First-principles data

We ran PBE+D3(BJ) on Al3PAs2(11-20) surface (space group P3m1, no. 156) (8.0 Å film) and found that its ionization energy is 5.48 eV.

We ran LDA on Cd2SSe(110) surface (space group P4/mmm, no. 123) (13.8 Å film) and found that its vacuum work function is 5.22 eV.

We ran GGA-PBE on monoclinic AlNbO4(100) surface (5.8 Å film) and found that its mean nearest-neighbor separation is 1.856 angstrom, its extent of the slab's atomic coordinates along the surface normal is 4.085 angstrom and its shortest interatomic distance is 1.820 angstrom.

When Ti(Zr)× in ZrTiO4 (space group I-4m2, no. 119) (under +1.6% of biaxial strain in the (001) plane, 30-atom cell) is calculated with RPBE, the calculated largest gap near EF is 2.316 eV and the calculated energy gap between occupied and unoccupied states is 2.316 eV. Experiment gives undoped ZrTiO4 (alloy, Pbcn) a band gap of 3.65 eV (diffuse reflectance at room temperature).

We ran optB88-vdW on IrPt (space group R-3m, no. 166) and found that its electronic density of states near the Fermi level (within about 0.4 eV) is 1.317 states/eV per atom.

When γ-TiAl is calculated with GGA-PBE, the electronic density of states near the Fermi level (within about 0.4 eV) is 0.893 states/eV per atom.

We ran vdW-DF-C09 on Cu(Zn) in alpha-PbO2-type ZnF2 (12.5% Cu) and found that its calculated largest gap near EF is 2.275 eV and its calculated energy gap between occupied and unoccupied states is 0.000 eV. As measured, undoped ZnF2 (P42/mnm) has a band gap of 7.0 eV.

We ran GGA-PBEsol on SnGeS2 (space group Cm, no. 8) and found that its volume is 21.4 Å³/atom.

We ran r²SCAN on AlBN2(11-20) surface (space group R3m, no. 160) (5.7 Å film) and found that its surface energy per unit area is 0.86 J/m2.

When the (0001) surface of Mo3Sn (space group P63/mmc) (9.3 Å film) is calculated with PW91, the vacuum work function is 4.78 eV.

When Hf2ZrGa (space group Pmm2, no. 25) is calculated with LDA, the calculated band gap is 0.00 eV.

When V(Ru)× (next to 1 Ge, 6 Ru and 6 Si) in Ru4GeSi3 (space group R3, no. 146) (32-atom cell) is calculated with GGA-PBE, the average outward breathing displacement of the defect's nearest neighbours is -0.060 angstrom and the largest host-atom relaxation distance is 0.199 angstrom.